DFT results

## Eu₂Cd₆Al₃ in R3̄c
PBE+U results
maximum spin magnetic moment on a single atom: 6.760 Bohr magnetons

## Pb₂TiSnO₆ in P4/mmm
DFT-r2SCAN results
cell volume per atom: 12.9 Å³ per atom

## CaZrPd₄Bi₂ in R3̄m, (0001) plane strained biaxially by +1.5%, remaining dimensions unchanged
DFT-PBEsol results
theoretical energy gap: 0.00 eV

## CrBSnO₅ in P3₁21
PBE+U results
E_form: -2.02 eV atom⁻¹

## ordered GeS₀.₅Te₀.₅ in R3m
HSE06@PBE results
theoretical energy gap: 0.51 eV

## CdMnTe2 in P-3m1
DFT-PBEsol results
density of states N(E) averaged over approximately EF ± 0.2 eV: 0.429 states/eV per atom
mean magnitude of the group velocity on the Fermi surface: 3.823 10⁵ m/s
spin polarization near EF: -7.66 %
maximum spin magnetic moment on a single atom: 4.092 Bohr magnetons

## ZrTi₂PdSi₄ in Pmmm
DFT-PBE results
density of states N(E) averaged over approximately EF ± 0.2 eV: 0.632 states/eV per atom

## ordered GaP₀.₇₅As₀.₂₅ in Pm
WC results
E_form: -0.37 eV atom⁻¹

## AgNiTi₂F₁₁ in C2/m
PBE+U results
total magnetic moment per atom: 0.13 μ_B/atom

## ordered NbAs₀.₅P₀.₅ in Imm2, +1% [100] uniaxial strain
DFT-PBE results
energy difference ΔE with respect to the unstrained lattice: 1.162 meV atom⁻¹
uniaxial stress σ (positive in tension): 2.154 GPa

## CrAsO₄ in Cmcm
SCAN results
remark: not the ground state
total magnetic moment per atom: 0.50 μ_B/atom

## YCuAs₂ in P4/nmm
revTPSS results
cell volume per atom: 18.3 Å³ per atom
observed: volume = 18.67 Å³/atom (293 K, diffraction)